Simulation summary

## β-AgAlO2, (210) surface plane
r2SCAN results
remark: may be polar
surface energy: 1.3 J/m²

## nickel chromium telluride NiCr2Te4 (Fd-3m)
r2SCAN, from the optical spectrum results
plasma energy of the free electrons: 2.75 eV

## calcium ruthenium oxide CaRuO4 (P2/c)
r2SCAN results
largest atomic moment: 0.78 μB
magnetisation: 0.00 T
lead of parallel spins over the best other order: -41 meV per magnetic atom

## strontium calcium magnesium arsenide SrCaMgAs2 (Cmc2_1)
r2SCAN+rVV10 results
formation energy: -1.3 eV per atom

## lanthanum hafnium oxide La2HfO5 (Pnma)
HSE06 results
formation energy: -3.6 eV per atom

## L10 CrPt
r2SCAN+rVV10 results
largest atomic moment: 3.02 μB
magnetisation: 0.00 T
size of the spin polarisation at Fermi level: 0.00 %
lead of parallel spins over the best other order: -444 meV per magnetic atom
expt.: CrPt (CuAu (L1_0) type, P4/mmm): ordered moment 2.24 μB (for Cr, 298 K, neutron diffraction)

## scandium gallium oxide ScGaO3 (Pna2_1)
an optimally tuned hybrid (PBE-based, with a spin-orbit correction) results
calculated excess of the least direct gap over the band gap, by the optimally tuned hybrid: 0.00 eV

## As2 Ca1 F2 O8 V2 (C2), temperature: 300
Boltzmann equation in PET-OMat, on a structure that the potential relaxed and DFT didn't results
mean width of the phonons, as a share of their frequency, at 300 K by the Boltzmann equation in a learned potential: 3.04 %
share of the lattice thermal conductivity that is tunnelling between modes at 300 K by the Boltzmann equation in a learned potential: 20.20 %
share of the heat-carrying phonons' scattering that is by four-phonon collisions at 300 K by the Boltzmann equation in a learned potential: 12.9 %
free path beyond which half of the heat is carried at 300 K by the Boltzmann equation in a learned potential: 9.0 nm

## Cs2Te3 (Cmc21)
DD-RSH-CAM with spin-orbit coupling results
calculated excess of the least direct gap over the band gap by DD-RSH-CAM: 0.04 eV

## Na5VO5 (Pbcm)
r2SCAN results
bulk modulus: 51 GPa

## ilmenite-type MgGeO3 (R-3)
full matrix elements in PBEsol, on HSE06's bands results
hole mobility from full matrix elements: 5 cm²/(V s)

## scheelite-type KReO4
r2SCAN+rVV10 results
volume: 16 Å³ per atom
expt.: volume 16.92 Å³/atom (diffraction)

## Y-Pd-Au compound Y3Pd2Au3 (P-62m)
the Boltzmann equation for a metal (r2SCAN, scaled by Ziman's formula, with PBEsol's spin-orbit correction) results
phonon-limited resistivity at 77 K by Ziman's formula in r2SCAN, with any correction for spin-orbit coupling: 8.80 μΩ cm

## barium zinc germanide BaZn2Ge2 (I4/mmm), (001) surface plane
r2SCAN results
work function: 2.3 eV

## As1 Te5 Zr4 (C2/m)
Eliashberg theory (on r2SCAN's linear response, with PBEsol's spin-orbit correction) results
product of λ and the phonons' mean square energy in r2SCAN, with any correction for spin-orbit coupling: 83 meV²
logarithmic mean energy of the phonons that couple in r2SCAN, with any correction for spin-orbit coupling: 9.8 meV

## yttrium gallium oxide Y3GaO6 (Cmc2_1)
r2SCAN+rVV10 results
hydrostatic piezoelectric coefficient: 0.1 pC/N
least principal strain coefficient in a field along the polar axis: -0.8 pC/N
largest piezoelectric shear coefficient: 5.8 pC/N
largest coupling of a shear thickness vibration: 1.5 %